DFT results

Within HSE06, CsRbO2 [C222_1, #20] (C2 chemical order, 75% hetero-pairs) is found to have an atomic volume of 24.6 Å^3/atom.
Within AM05, Mn2ReAl5 [Amm2, #38] (remark: doubtful: it includes the strain energy of another functional's geometry) is found to have an enthalpy of formation of -0.16 eV/atom.
Within HSE06, Sn5C4O [R-3m, #166] is found to have a DOS within ~0.2 eV of EF of 0.163 states/eV per atom.
Mg5PdIn2 [I4/mmm] (+0.5% biaxial strain in the (001) plane) was studied in optB88-vdW (remark: doubtful), where its DOS within ~0.2 eV of EF equals 0.328 states/eV per atom.
Within WC, NiAgAs [F-43m, #216] is found to have a DOS within ~0.2 eV of EF of 0.634 states/eV per atom and an average electron speed at the Fermi level of 5.765 10⁵ m/s.
Within SevenNet-0 (machine-learned potential), Mg3Y4Co2 [P2/m, #10] (remark: without LO-TO splitting) is found to have a top zone-centre optical mode of 216 1/cm.
Within WC, Cu2PbS2Te [Imm2, #44] is found to have an atomic volume of 23.3 Å^3/atom.
monoclinic indium monoselenide [C2/m, #12] was studied in rVV10, where its atomic volume equals 28.0 Å^3/atom.
PrAuAl3 [I4mm] was studied in TM, where its DOS within ~0.2 eV of EF equals 0.665 states/eV per atom, its spin polarization near the Fermi level equals 51.45 % and its highest spin moment of any atom equals 2.010 μ_B.
CsCl-type cobalt monosilicide [Pm-3m, #221] was studied in r²SCAN, where its total magnetic moment per atom equals 0.46 Bohr magnetons per atom.
Mg5Ag6Pb [Immm, #71] was studied in MS0, where its calculated energy band gap equals 0.00 eV.
C4H12Br6O4Ta2 [P-1, #2] ((001) biaxial strain, ε = -1.5%) was studied in HSE06+D3, where its cell length a equals 6.532 angstrom, its unit cell dimension b equals 7.147 angstrom, its unit-cell parameter c equals 9.549 angstrom, its crystallographic density Dx equals 3.820 g/cm3, its ⟨dNN⟩ equals 1.491 angstrom and its minimum distance from Ta to its nearest neighbors equals 1.812 angstrom. Measurements on C4H12Br6O4Ta2 (P-1) find a = 6.51, b = 7.174, c = 9.206 Å (100 K, X-ray diffraction, on the paper's own axes).
Within r²SCAN, YGe3 [Cmcm] is found to have a cell length a of 4.016 angstrom, a unit cell dimension b of 21.08 angstrom, a unit-cell parameter c of 3.904 angstrom, a crystallographic density Dx of 6.165 g/cm3, a ⟨dNN⟩ of 2.606 angstrom and a minimum distance from Y to its nearest neighbors of 2.965 angstrom.
Within CHGNet 0.3.0 (machine-learned potential), LuGa2Al2 [I4/mmm, #139] is found to have an atomic volume of 18.8 Å^3/atom.
Pb2FeNbO6 [Fm-3m, #225] (under uniaxial strain of +0.8% in the [110] direction) was studied in PBEsol (remark: not the ground state), where its spin polarization near the Fermi level equals 7.39 %, its highest spin moment of any atom equals 3.893 μ_B, its energy difference ΔE with respect to the unstrained lattice equals 0.308 meV per atom and its σ_uniaxial (tensile > 0) equals 1.224 GPa. Experimentally, unstrained PbFe0.5Nb0.5O3 (alloy, rhombohedral perovskite, R3) has an ordered moment of 0.8 μB (polycrystal, for Fe, 77 K, neutron diffraction).
Within MS1, Hf3Cr2C2N3 [I4mm] is found to have a total magnetic moment per atom of 0.56 Bohr magnetons per atom.
Co2IrMoO8 [C2/m] was studied in r²SCAN, where its total magnetic moment per atom equals 0.17 Bohr magnetons per atom.
InAlNSb [Pmc2_1, #26] was studied in MS2 (remark: doubtful), where its DOS within ~0.2 eV of EF equals 0.377 states/eV per atom.
Within GW (G₀W₀@r2SCAN), Ag4Ge2S4TeSe [Cm, #8] ((001) biaxial strain, ε = -1%) is found to have a calculated lowest direct bandgap of 1.323 eV.
Within PBEsol, In4BAs3Sb2 [Cm] (-1% biaxial strain in the (001) plane) is found to have an energy difference ΔE with respect to the unstrained lattice of 1.746 meV per atom and a mean biaxial stress (tension positive) of -1.004 GPa.
Cd3Hg2S5 [Imm2, #44] ((001) biaxial strain, ε = -0.75%) was studied in CHGNet 0.3.0+D3(BJ) (machine-learned potential), where its atomic volume equals 25.5 Å^3/atom.
Within PET-MAD-S 1.6+D3(BJ) (machine-learned potential), indium(III) antimonide [P4_2/mnm, #136] is found to have an atomic volume of 36.3 Å^3/atom. When InSb (F-43m) is measured, the volume is 33.85 Å³/atom (diffraction).
Within HSE06+BSE, magnesium telluride [Fm-3m, #225] (under uniaxial strain of +1% in the [001] direction) is found to have a median optical transition energy of 4.251 eV.
TmAgSe2 [P-42_1m, #113] was studied in SevenNet-0 (machine-learned potential), where its enthalpy of formation equals -1.21 eV/atom.
1T-nickel ditelluride was studied in r2SCAN+rVV10, where its crystallographic density Dx equals 7.697 g/cm3, its ⟨dNN⟩ equals 2.575 angstrom, its cell length a equals 3.849 angstrom, its unit-cell parameter c equals 5.279 angstrom and its minimum distance from Ni to any other atom equals 2.575 angstrom. In the lab, it shows a density of 7.73 g/cm³ (melonite, calculated from X-ray cell) and a = 3.861, c = 5.297 Å (CdI2 type).
Within HSE06, Sn2GeZnSe4 [Pm, #6] is found to have a calculated lowest direct bandgap of 0.682 eV and a directional harmonic mean hole mass ⟨1/mh*⟩⁻¹ of 0.452 m₀.
Within AK13, Pb5S2SeTe2 [I4mm, #107] ((110) biaxial strain, ε = +1%) is found to have an electron effective mass of 0.47 m₀.
Within PET-MAD-S 1.6 (machine-learned potential), Ag2VPO6 [C2/m] (-1% biaxial strain in the (100) plane) is found to have an energy difference ΔE with respect to the unstrained lattice of 1.482 meV per atom and a mean biaxial stress (tension positive) of -1.954 GPa.
Within r²SCAN, Hf3TaP4 [P3m1, #156] is found to have an enthalpy of formation of -1.25 eV/atom.
Within HSE06+D3, CH4N2Se [Pnma, #62] is found to have a calculated energy band gap of 4.23 eV.
Within PBEsol, BaZn2As2 [P-3m1] (-2% biaxial strain in the (0001) plane) (remark: doubtful: the gap is so narrow that the bands may be inverted) is found to have a directional harmonic mean hole mass ⟨1/mh*⟩⁻¹ of 0.134 m₀.
MgZr3As [Pm-3m, #221] was studied in vdW-DF-cx, where its DOS within ~0.2 eV of EF equals 0.743 states/eV per atom, its arithmetic mean of the Voigt and Reuss shear moduli equals 40.15 GPa, its Young's modulus (Voigt–Reuss–Hill average) equals 105.0 GPa, its C11 equals 231.6 GPa, its C12 equals 20.77 GPa and its C44 equals 18.20 GPa.